First-principles data

With LDA, we obtain for KNa3Ga6 [#107] ((001) in-plane biaxial strain of -1.5%) (remark: doubtful: the k-mesh, or the interpolation on it, may be too coarse) a DOS within ~0.2 eV of EF of 0.080 states/eV per atom.

With r²SCAN+rVV10, we obtain for NdVO3 [#221] (fixed NdCrO3 cell) a DOS within ~0.2 eV of EF of 1.447 states/eV per atom, a spin polarisation near the Fermi level of 99.66 % and a maximum local spin moment of 3.083 Bohr magnetons.

With PBE, we obtain for half-Heusler AuMnSn a DOS within ~0.2 eV of EF of 0.285 states/eV per atom, a ⟨vF⟩ of 8.326 10⁵ m/s, a spin polarisation near the Fermi level of 35.68 % and a maximum local spin moment of 3.993 Bohr magnetons. As measured, AuMnSn (F-43m) has an ordered moment of 3.8 μB (for Mn).

With r²SCAN+rVV10, we obtain for CdCu3S4 [#99] a DOS within ~0.2 eV of EF of 0.300 states/eV per atom.

With PBE, we obtain for a sheet of MoReS4 a DOS within ~0.2 eV of EF of 0.548 states/eV per atom.

Calculations on KScNb2O6 [#38] with LAK yield a DOS within ~0.2 eV of EF of 0.336 states/eV per atom.

Calculations on WReS4 [Cm] (+3% biaxial strain in the (100) plane, other dimensions held) with PBEsol (remark: doubtful: the average over energy may be far from the value at the Fermi level itself, and can even change the other way) yield a DOS within ~0.2 eV of EF of 0.479 states/eV per atom.

With PBEsol, we obtain for RhCu2 [#139] a DOS within ~0.2 eV of EF of 1.092 states/eV per atom and a ⟨vF⟩ of 3.081 10⁵ m/s.

With PBE, we obtain for fluorite-type cobalt disilicide a DOS within ~0.2 eV of EF of 0.350 states/eV per atom, a ⟨vF⟩ of 7.363 10⁵ m/s, an isotropic shear modulus μ (Hill approximation) of 66.18 GPa, a VRH-averaged elastic modulus E of 176.8 GPa, a C11 of 238.0 GPa and a C12 of 149.5 GPa. Measurements on it find a Young's modulus of 160 GPa, a C11 of 225 GPa (single crystal, 298 K, ultrasonic) and a C12 of 138 GPa (single crystal, 298 K, ultrasonic).

Calculations on NbWS3Se [P3m1] with rev-vdW-DF2 (remark: doubtful: the average over energy may be far from the value at the Fermi level itself, and can even change the other way) yield a DOS within ~0.2 eV of EF of 0.454 states/eV per atom.

Calculations on Heusler MnNi2Ge [Fm-3m] (at 7.5 GPa) with LDA yield a DOS within ~0.2 eV of EF of 0.667 states/eV per atom, a ⟨vF⟩ of 3.850 10⁵ m/s, a spin polarisation near the Fermi level of -26.03 % and a maximum local spin moment of 3.006 Bohr magnetons.

Calculations on MoN [P63/mmc] with PBEsol yield a DOS within ~0.2 eV of EF of 0.375 states/eV per atom and an E − E(WC-type) of -89.78 meV/atom.

Calculations on SnSi2Ge3 [#156] ([0001] axis strained uniaxially by +2%) with optB88-vdW yield a DOS within ~0.2 eV of EF of 0.049 states/eV per atom.

With r²SCAN+D3(BJ), we obtain for NbHfS4 [P-3m1] a DOS within ~0.2 eV of EF of 0.375 states/eV per atom.

With WC, we obtain for AgPb2 [#191] a DOS within ~0.2 eV of EF of 0.518 states/eV per atom and a ⟨vF⟩ of 8.365 10⁵ m/s.

With PBE, we obtain for TaWMoN3 [#146] a DOS within ~0.2 eV of EF of 0.503 states/eV per atom, an isotropic shear modulus μ (Hill approximation) of 185.5 GPa, a VRH-averaged elastic modulus E of 473.1 GPa, a C11 of 610.3 GPa, a C12 of 183.3 GPa and a C13 of 216.8 GPa.

With r2SCAN, we obtain for LaY4As5 [#166] a DOS within ~0.2 eV of EF of 0.075 states/eV per atom.

Calculations on zinc silicon nitride [#187] (at 6 GPa) with PBE+D3(BJ) yield a DOS within ~0.2 eV of EF of 0.259 states/eV per atom and a ⟨vF⟩ of 5.308 10⁵ m/s.

Calculations on cubic perovskite SrVO3 ((111) in-plane biaxial strain of +1%) with PBEsol yield a DOS within ~0.2 eV of EF of 0.317 states/eV per atom, a maximum local spin moment of 0.000 Bohr magnetons, an energy relative to the unstrained structure of 2.644 meV/atom, an average in-plane normal stress (+ tensile, − compressive) of 3.892 GPa and a spin polarisation near the Fermi level of 4.14 %.

With rSCAN, we obtain for Cu3Te2 [#99] a DOS within ~0.2 eV of EF of 0.398 states/eV per atom.

With PBEsol, we obtain for PtPd2NiGe4 [#6] a DOS within ~0.2 eV of EF of 0.297 states/eV per atom.

Calculations on In [I-43d] (-3% biaxial strain in the (001) plane, other dimensions held) with r2SCAN (remark: doubtful: the k-mesh, or the interpolation on it, may be too coarse) yield a DOS within ~0.2 eV of EF of 0.435 states/eV per atom.

Calculations on NbCuCo2 [P4/mmm] with PBE yield a DOS within ~0.2 eV of EF of 0.201 states/eV per atom and a ⟨vF⟩ of 4.050 10⁵ m/s.

Calculations on Na2NI [#187] with r2SCAN yield a DOS within ~0.2 eV of EF of 0.329 states/eV per atom.